Mo1 O6 Re1 Sr2 (space group Fm-3m, cubic) was studied in MACE-MPA-0 (machine-learned potential), where its polycrystalline shear modulus in the Voigt-Reuss-Hill approximation equals 64.24 GPa, its E_VRH equals 170.0 GPa, its C11 equals 280.9 GPa, its C12 equals 99.43 GPa, its C44 equals 50.82 GPa and its polycrystalline Poisson's ratio ν (Hill average) equals 0.323.
Ge2 Pt5 Ru1 Si1 (space group Pm, monoclinic) ((100) plane strained biaxially by -1%) was studied in DFT (PBE), where its average volume per atom equals 15.4 Å3/atom.
Within DFT (PBEsol), Al1 B1 In4 N6 (space group P3m1, trigonal) is found to have an average volume per atom of 13.1 Å3/atom.
Y2LuScO6 (space group P3m1) was studied in DFT (PBE), where its lattice parameter a equals 3.584 angstrom, its c-axis length equals 11.58 angstrom, its density ρ equals 6.366 g/cm3, its avg. NN distance r_NN equals 2.219 angstrom, its minimum first-shell coordination distance d_min of Y equals 2.156 angstrom and its maximum first-shell bond length around yttrium equals 2.591 angstrom.
Co4 Pd1 (space group Cmcm, orthorhombic) (+3% uniaxial strain parallel to [100]) was studied in DFT (PBE), where its theoretical E_g equals 0.00 eV.
Within DFT (PBEsol), Ga1 N8 Sc5 Y2 (space group C222, orthorhombic) is found to have a heat of formation of -1.71 eV per atom.
PtIn2 (space group Fm-3m) (+2% biaxial strain in the (001) plane, other dimensions held) was studied in DFT (PBEsol), where its electronic density of states near the Fermi level (within about 0.2 eV) equals 0.398 states/eV per atom, its mean Fermi speed equals 10.94 10⁵ m/s and its average in-plane stress (tensile positive) equals 4.204 GPa.
Within DFT-LDA, HgAl3 (space group P-6m2) is found to have a frequency of the lowest Γ-point optical mode (negative values denote imaginary frequencies) of 45.29 1/cm.
Within PET-OMat-S (machine-learned potential), ideal β-cristobalite GeO2 (space group Fd-3m) (+2% biaxial strain in the (110) plane, other dimensions held) is found to have a strain energy of 12.49 meV atom⁻¹ and an average in-plane stress (tensile positive) of 4.519 GPa.
Ni3 Pt1 (space group R-3m, rhombohedral) was studied in DFT (PBE), where its theoretical E_g equals 0.00 eV.
Na2LiF3 (space group P-3m1) (-1% biaxial strain in the (0001) plane) was studied in HSE06@PBE, where its theoretical E_g equals 8.86 eV.
F1 O1 Ti1 (space group R-3m, rhombohedral) ((0001) plane strained biaxially by -0.5%) was studied in PET-OMat-S (machine-learned potential), where its average volume per atom equals 10.5 Å3/atom.
alpha-quartz SiO2 (space group P3_121, trigonal) ((0001) plane strained biaxially by +1.5%) was studied in DFT (PBEsol), where its frequency of the lowest Γ-point optical mode (negative values denote imaginary frequencies) equals 109.9 1/cm.
B2 Ba3 N4 (space group P2_12_12_1, orthorhombic) (+2.4% biaxial strain in (001), no Poisson relaxation) was studied in PET-MAD-S 1.6+D3(BJ) (machine-learned potential), where its strain energy equals 8.472 meV atom⁻¹ and its average in-plane stress (tensile positive) equals 2.829 GPa.
In experiments on Te (P3121), the bulk modulus is 23 GPa (measurement temperature between 1 and 300 K). Within DFT-LDA, trigonal Te (space group P3_121, trigonal) is found to have a B_0 of 42 GPa.
Within PET-OMat-S (machine-learned potential), zinc blende ZnO ((110) plane strained biaxially by -4.5%) is found to have a frequency of the lowest Γ-point optical mode (negative values denote imaginary frequencies) of 382.6 1/cm.
Within WC, Nb1 O6 Zr2 (space group P-3m1, trigonal) (remark: doubtful: the average over energy may be far from the value at the Fermi level itself, and can even change the other way) is found to have an electronic density of states near the Fermi level (within about 0.2 eV) of 0.717 states/eV per atom.
Measurements on unstrained AlP (cubic, F-43m) find a smallest direct gap of 3.6 eV (4.2 K, at Γ point). B3 AlP ((110) plane strained biaxially by +2.4%) was studied in DFT (PBE), where its theoretical direct band gap equals 2.538 eV.
Al2 Th1 (space group P6/mmm, hexagonal) (uniaxially strained by +2.4% along [0001], zero transverse strain) was studied in r2SCAN+rVV10, where its electronic density of states near the Fermi level (within about 0.2 eV) equals 0.198 states/eV per atom and its mean Fermi speed equals 4.612 10⁵ m/s.
Within PBE+D3(BJ), Mo1 Se4 W1 (space group Pmmn, orthorhombic) (uniaxially strained by -4.5% along [001], zero transverse strain) is found to have an avg. NN distance r_NN of 2.498 angstrom, a minimum first-shell coordination distance d_min of W of 2.499 angstrom and a maximum first-shell bond length around tungsten of 2.527 angstrom.
Measurements on Co1 Sn1 Ti1 (F-43m) find a volume of 18.08 Å³/atom (diffraction). Within PET-OMAD-S (machine-learned potential), Co1 Sn1 Ti1 (space group P6_3/mmc, hexagonal) is found to have an average volume per atom of 15.0 Å3/atom.
When Fe (Im-3m) is measured, the shear modulus is 80 GPa (average value for common material), the Young's modulus is 210 GPa (99% Fe) and the C11 is 233.1 GPa (single crystal, 300 K). Within DFT (PBE), bcc Fe is found to have an electronic density of states near the Fermi level (within about 0.2 eV) of 0.966 states/eV per atom, a mean Fermi speed of 3.999 10⁵ m/s, a spin polarization near E_F of 46.27 %, a polycrystalline shear modulus in the Voigt-Reuss-Hill approximation of 84.32 GPa, an E_VRH of 221.4 GPa and a C11 of 287.2 GPa.
LaYO3 (space group P3m1) (-1% biaxial strain in the (10-10) plane) was studied in DFT (PBEsol), where its c-axis length equals 5.852 angstrom, its density ρ equals 6.307 g/cm3, its avg. NN distance r_NN equals 2.300 angstrom, its minimum first-shell coordination distance d_min of O equals 2.194 angstrom, its maximum first-shell bond length around oxygen equals 3.097 angstrom and its strain along the (10-10) plane normal equals 1.336 %.
α-Zn3V2O8 ((100) plane strained biaxially by +2.4%) was studied in DFT (r2SCAN), where its strain energy equals 8.626 meV atom⁻¹ and its average in-plane stress (tensile positive) equals 5.309 GPa.
C1 Li2 S3 (space group P6_3/mcm, hexagonal) was studied in MACE-MPA-0 (machine-learned potential), where its average volume per atom equals 16.0 Å3/atom.
F6 Mg1 Pb2 (space group I4/mmm, tetragonal) was studied in DFT (PBE), where its heat of formation equals -2.72 eV per atom.
Bi1 Cs2 F6 In1 (space group Fm-3m, cubic) was studied in DFT (PBEsol), where its theoretical direct band gap equals 1.829 eV.
Experimentally, unstrained Se (metallic, P3121) has a density of 4.79 g/cm³ (298 K). Experimentally, unstrained Se (trigonal A8, P3121) has a = 4.364, c = 4.959 Å (298 K). trigonal Se (-1% uniaxial strain parallel to [11-20]) was studied in r2SCAN+D3(BJ), where its c-axis length equals 5.028 angstrom, its density ρ equals 4.877 g/cm3, its avg. NN distance r_NN equals 2.384 angstrom, its minimum first-shell coordination distance d_min of Se equals 2.384 angstrom, its maximum first-shell bond length around selenium equals 2.385 angstrom and its average Poisson strain equals 0.287 %.
Ge4 Nb1 Ti1 (space group F222, orthorhombic) (at a pressure of 5 GPa) was studied in PET-OMAD-S (machine-learned potential), where its average volume per atom equals 15.1 Å3/atom.
Experiment gives Al2Cu (I4/mcm) at ambient pressure a volume of 14.96 Å³/atom (diffraction). Within DFT (PBEsol), Al2Cu (space group I4/mcm) (at 9 GPa) is found to have an average volume per atom of 13.5 Å3/atom.
Hg2SSe (space group P-4m2) (-0.5% biaxial strain in the (001) plane) was studied in DFT (r2SCAN), where its theoretical E_g equals 0.00 eV.
Pd1 S2 (space group Pbca, orthorhombic) (-1% uniaxial strain parallel to [001]) was studied in PBE+D3(BJ) (remark: doubtful: the k-mesh, or the interpolation on it, may be too coarse), where its avg. NN distance r_NN equals 2.170 angstrom, its minimum first-shell coordination distance d_min of S equals 2.084 angstrom and its average Poisson strain equals 0.152 %.